DFT results

Task: estimate the r2SCAN+D4 result for Rb4CsH5 (space group R-3m).
Answer: static dielectric constant 7.6

Q: What does DFT (PBEsol) give for O6SbScZn2 (space group R3, No. 146) (uniaxial ε_[0001] = +3.6%, ε_⊥ = 0)?
A: The static dielectric constant is 24.2.

Q: What does DFT (PBEsol) give for Li2MgN2Zn (space group R3m, No. 160) (sheared by +3% between the [11-20] and [1-100] axes)?
A: The static dielectric constant is 13.0.

Q: What does r2SCAN meta-GGA give for ordered Cd0.5Zn0.5Te (space group Pmc2_1, No. 26) (sheared by +3% between the [100] and [001] axes)?
A: The static dielectric constant is 10.4.

Task: estimate the r2SCAN meta-GGA result for BeSeTe4Zn4 (space group Imm2, No. 44).
Answer: static dielectric constant 10.0

Q: What does DFT (PBEsol) give for Zn3SSeTe (space group Cm) (+3.38% shear strain between [001] and [010]) (remark: doubtful)?
A: The static dielectric constant is 10.7.

Q: What does DFT (PBEsol) give for AgI6LiPb2 (space group R3, No. 146) (under an applied pressure of 2 GPa)?
A: The static dielectric constant is 15.8.

Task: estimate the DFT (PBEsol) result for F3KLi2 (space group I4/mmm, No. 139).
Answer: static dielectric constant 8.7

Q: What does DFT (PBEsol) give for TiGe3C4 (space group R3m)?
A: The static dielectric constant is 15.5.

Task: estimate the DFT (PBEsol) result for AlKS2 (space group I-4m2, No. 119).
Answer: static dielectric constant 8.6

Q: What does r2SCAN meta-GGA give for LaPSeSr (space group R3m, No. 160)?
A: The static dielectric constant is 18.1.

Q: What does DFT (PBEsol) give for Mg5S2Se3 (space group Imm2)?
A: The static dielectric constant is 7.1.

Q: What does r2SCAN meta-GGA give for ORb (space group Cmce, No. 64)?
A: The static dielectric constant is 6.2.

Q: What does DFT (PBEsol) give for ordered Mg0.2Zn0.8Te (space group I-4m2, No. 119)?
A: The static dielectric constant is 10.8.

When unstrained Ba5Ta4O15 (P-3m1) is measured, the static permittivity is 30 (ceramic, microwave frequency).
Q: What does r2SCAN meta-GGA give for Ba5Ta4O15 (space group P-3m1) (+2% biaxial strain in the (0001) plane)?
A: The static dielectric constant is 66.3.

Task: estimate the DFT (PBEsol) result for LuO6PSr2 (space group Fm-3m, No. 225) (C2/m before relaxation).
Answer: static dielectric constant 20.8

Task: estimate the N12 result for AlCoLi2O4 (space group P2/m, No. 10) (remark: doubtful).
Answer: static dielectric constant 12.6

In experiments on BaMoO4 (I41/a), the static permittivity is 9.84 (microwave dielectric measurement).
Q: What does DFT (PBEsol) give for BaMoO4 (barium molybdate) (space group I4_1/amd, No. 141)?
A: The static dielectric constant is 7.6.

Q: What does r2SCAN+D3(BJ) give for ordered SrS0.25Se0.75 (space group R-3m, No. 166)?
A: The static dielectric constant is 10.2.

Task: estimate the r2SCAN meta-GGA result for AgAlOS3Zn2 (space group Cm, No. 8).
Answer: static dielectric constant 9.0

Task: estimate the DFT (PBEsol) result for Au2KRbS2 (space group Amm2, No. 38).
Answer: static dielectric constant 9.7

Task: estimate the r2SCAN meta-GGA result for CsIrO2 (space group R-3m, No. 166).
Answer: static dielectric constant 11.2

Task: estimate the DFT (PBEsol) result for Br6KNaSn2 (space group R3, No. 146).
Answer: static dielectric constant 40.8

Task: estimate the r2SCAN meta-GGA result for AlIrLiTa (space group F-43m, No. 216) (under biaxial strain of +4.5% in the (001) plane, other dimensions fixed).
Answer: static dielectric constant 37.1

Experiment gives unstrained Bi2O3 (P21/c) a static permittivity of 18.2 (298 K, at 2 MHz).
Q: What does DFT (PBEsol) give for ε-bismuth(III) oxide (space group Pccn, No. 56) ((100) biaxial strain, ε = -3%)?
A: The static dielectric constant is 23.3.

Q: What does DFT (PBEsol) give for CuLuOS (space group P4/nmm, No. 129) (under an applied pressure of 5 GPa)?
A: The static dielectric constant is 18.2.

When unstrained Mg3V2O8 (Cmce) is measured, the static permittivity is 9.4 (ceramic, microwave frequency).
Task: estimate the r2SCAN meta-GGA result for Mg3V2O8 (magnesium orthovanadate) (space group Cmce, No. 64) (under biaxial strain of +1% in the (001) plane, other dimensions fixed).
Answer: static dielectric constant 9.4

Q: What does DFT (PBEsol) give for RbH (rubidium hydride) (space group P6_3/mmc, No. 194)?
A: The static dielectric constant is 7.4.

Task: estimate the DFT (PBEsol) result for LiZrIrPb (space group F-43m).
Answer: static dielectric constant 30.1

Task: estimate the r2SCAN meta-GGA result for F4O2Rb2Te (space group I4/m, No. 87) (-0.8% uniaxial strain parallel to [001]).
Answer: static dielectric constant 4.9

Task: estimate the r2SCAN meta-GGA result for NaCdPO4 (sodium cadmium phosphate) (space group I-4, No. 82).
Answer: static dielectric constant 5.7

Task: estimate the DFT (PBEsol) result for Al3AsInP3 (space group Pmm2, No. 25) (under an applied pressure of 4.5 GPa).
Answer: static dielectric constant 11.1